Computed values

formula  space group  theory  remark  result  experiment
Fe2KTe2  Cmmm, No. 65  r2SCAN meta-GGA  -  formation energy from the elements -0.46 eV atom⁻¹  -
NO3 (nitrate radical)  Cmme, No. 67  r2SCAN+D4  -  V/N 15.0 Å3/atom  -
O6OsRb2Ta  Fm-3m, No. 225  r2SCAN meta-GGA  -  computed band-gap energy 0.70 eV  -
B2CoNi  Pmn2_1, No. 31  r2SCAN meta-GGA  -  theoretical density 7.46 g/cc; energy relative to the most stable decomposition products 3 meV/atom; cohesive energy 5.70 eV atom⁻¹; total DOS at the Fermi energy 0.39 per eV per atom  -
BiVO4 (BVO)  Cc, No. 9  GGA-PBE  -  theoretical density 5.22 g/cc; energy relative to the most stable decomposition products 56 meV/atom; cohesive energy 5.32 eV atom⁻¹  BiVO4 (pucherite, Pbcn): density = 6.63 g/cm³ (calculated from unit cell, X-ray)
tolovkite (IrSbS)  P213  PBEsol, harmonic  -  PBEsol frequency of the lowest zone-center optical mode (imaginary given as negative) 106 cm⁻¹; PBEsol maximum zone-center phonon frequency without the nonanalytic term 355 cm⁻¹; PBEsol-calculated frequency of the lowest-lying cell-doubling phonon (negative for an unstable mode) 71 cm⁻¹; PBEsol minimum phonon frequency ω_min (negative if imaginary, otherwise set to 0) 0 cm⁻¹; highest phonon frequency calculated with PBEsol 357 cm⁻¹; PBEsol mean phonon frequency ⟨ω⟩ 214 cm⁻¹  -
Cd2La4OsY2  Immm, No. 71  r2SCAN meta-GGA  -  formation energy from the elements -0.22 eV atom⁻¹  -
CrI6Tc  P4_2/m, No. 84  r2SCAN+rVV10  -  theoretical density 5.26 g/cc; energy relative to the most stable decomposition products 60 meV/atom; cohesive energy 2.75 eV atom⁻¹  -
LiOCN (lithium cyanate)  R3m, No. 160  HSE06 hybrid DFT  -  computed band-gap energy 6.34 eV  -
Zr2Ni3ZnGa2  P-4m2  r2SCAN+rVV10  -  V/N 14.3 Å3/atom  -
BaRh2Zn3  Cmcm, No. 63  r2SCAN meta-GGA  -  magnetic moment 0.00 μB per atom  -
BaMnRuAs2  P4/mmm  r2SCAN meta-GGA  -  formation energy from the elements -0.90 eV atom⁻¹  -
B3 beryllium selenide  -  r2SCAN+rVV10  -  magnetic moment 0.00 μB per atom  -
Cs2F6MnZn  P4/mmm, No. 123  r2SCAN meta-GGA  -  computed Eg (direct) 3.47 eV  -
AsPtU  P6_3/mmc, No. 194  r2SCAN meta-GGA  -  theoretical density 13.40 g/cc; total DOS at the Fermi energy 0.644 per eV per atom  -
LiZnN  Pnma  HSE06 hybrid DFT  -  formation energy from the elements -0.26 eV atom⁻¹  LiZnN (F-43m): formation enthalpy = -137 kJ/mol, or -0.475 eV/atom (powder, high-temperature oxide melt drop solution calorimetry)
AlBa2Se5Y  P-1, No. 2  r2SCAN+rVV10  -  computed band-gap energy 2.07 eV  -
Bi2O3  Pnma  r2SCAN+D4  -  V/N 16.7 Å3/atom  Bi2O3 (P-421c): volume = 16.91 Å³/atom (diffraction)
Ti2RuPd  Fm-3m  GGA-PBE  -  magnetic moment 0.00 μB per atom  -
double perovskite InO6OsSr2  -  r2SCAN meta-GGA  -  theoretical density 7.29 g/cc; energy relative to the most stable decomposition products -38 meV/atom; cohesive energy 5.35 eV atom⁻¹  -
Dy5Tl4  P6_3/mcm, No. 193  GGA-PBE  4f moments left out  magnetic moment 0.00 μB per atom  -
Au2PbSSe  P2_12_12_1, No. 19  r2SCAN+rVV10  -  formation energy from the elements -0.27 eV atom⁻¹  -
Ba4O8ReTi  Cmmm, No. 65  r2SCAN meta-GGA  -  formation energy from the elements -2.89 eV atom⁻¹  -
MgIn2Se4 (magnesium indium selenide)  I-4, No. 82  r2SCAN+rVV10  -  theoretical density 4.80 g/cc; energy relative to the most stable decomposition products 11 meV/atom; cohesive energy 3.47 eV atom⁻¹  -